With HSEsol, we obtain for ordered Tl₃Hg₀.₈₇₅Cd₀.₁₂₅Br₅ [I4̄m2] a net magnetization of 0.00 μ_B/atom.
Calculations on PdAu6 [R-3m] with PBEsol yield a net magnetization of 0.00 μ_B/atom.
Calculations on the (0001) Bi₂Se surface [P3̄m1] with the study of adsorption in BEEF-vdW (on RPBE's structures) yield a BEEF-vdW ensemble uncertainty in the H adsorption energy of 0.16 eV.
With r²SCAN+rVV10, we obtain for HfCa₂O₄ [Pbam] a direction-averaged CLTE at 300 K (full QHA with r2SCAN) of 9.7 ppm/°C, a percentage of the positive CTE contribution offset by negative-Grüneisen modes at 300 K (r2SCAN) of 0.00 %, a r²SCAN coefficient of thermal expansion along the direction of lowest expansion at 300 K of 8.1 ppm/°C and a maximum coefficient of linear thermal expansion in any direction at 300 K (r2SCAN) of 9.9 ppm/°C.
Calculations on LiSiON [Pca2₁] with r2SCAN yield a volumetric mass density of 2.76 g/cm^3, a ΔE vs. competing phases of -15 meV/atom and a cohesive energy of 5.51 eV atom⁻¹.
Calculations on FeGa2O4 [Imma] with r²SCAN+U yield a bulk modulus B of 201 GPa.
With r2SCAN, we obtain for interstitial F in ε-Cu3Sn [Pmmn] an Eb of one added F atom of 1.48 eV, a ΔV_rel(F_i) of 18.0 Å³ and a M_tot(host cell + one F atom) − M_tot(host cell) of 0.00 μ_B.
Calculations on C (carbon) [R3̄m] with r²SCAN+D4 yield a volumetric mass density of 2.21 g/cm^3, a ΔE vs. competing phases of 5 meV/atom and a DOS at EF of 0.01 per eV per atom. When C (phase not stated) is measured, the density is 3.5 g/cm³ (293 K, higher of two allotrope values).
With r2SCAN, we obtain for InZnPS [R3m] a bulk modulus B of 69 GPa.
With r2SCAN, we obtain for BiMoO4 [P21/c] a calculated min. direct gap of 0.43 eV.
With PBEsol, we obtain for the (1̄11) Sc₆La₁₇SbO₃₆ surface [P1] (remark: may be polar) a surface energy γ of 0.98 J/m2.
With band alignment in G0W0 (on r²SCAN's bands), we obtain for the (100) α-gallium oxyhydroxide surface [Pnma] an ionization energy (G0W0) of 9.43 eV and an EA (G0W0, most stable surface) of 2.98 eV.
With r2SCAN, we obtain for W₂AgErO₈ [C2/m] an average volume per atom of 12.5 Å³ per atom. In the lab, it shows a volume of 12.60 Å³/atom (diffraction).
With r2SCAN, we obtain for a neutral Mg vacancy in CaMgGeO4 [Pnma] a change in total cell magnetization due to one vacancy of 2 μ_B.
With HSE06, we obtain for Bi₂Ba₃Te₂S₄ [R3̄m] a calculated band gap of 1.18 eV.
Calculations on VS₄I [P1̄] with r2SCAN yield a shear elastic modulus of 7 GPa and a modulus of elasticity of 17 GPa.
With r2SCAN, we obtain for Rh₆CaGe₄ [P6̄m2] a volumetric mass density of 9.29 g/cm^3, a ΔE vs. competing phases of -29 meV/atom, a cohesive energy of 5.27 eV atom⁻¹ and a DOS at EF of 0.39 per eV per atom.
With r2SCAN, we obtain for Rh₂La₃B₂N₃ [I4/mmm] a shear elastic modulus of 72 GPa and a modulus of elasticity of 187 GPa.
Calculations on a substitutional Nb impurity at the In site in In₂SrTe₂Se₂ [Cccm] with the study of a defect in HSE06 (with r²SCAN+rVV10's lattice and size correction) yield a HSE06 donor charge transition level below the conduction band minimum of 0.99 eV and a distance of the deepest charge transition level from the closer band edge, calculated with HSE06 of 0.99 eV.
Calculations on ordered CuInSe₀.₅S₁.₅ [C2] with r2SCAN yield an average volume per atom of 22.0 Å³ per atom.
With r²SCAN+rVV10, we obtain for the (111) beta-molybdenum monoboride surface a work function Φ of 4.83 eV.
Calculations on the (103) HgAg₂SiTe₄ surface [I4̄2m] with r²SCAN+rVV10 yield a surface energy γ of 0.42 J/m2.
With r²SCAN0, we obtain for Nd₂Sn₂O₇ (neodymium stannate) [Fd3̄m] (remark: 4f moments left out) a net magnetization of 0.00 μ_B/atom.
Calculations on the (11-20) surface of MnAl5 [R-3c] with r2SCAN yield a work function Φ of 4.15 eV.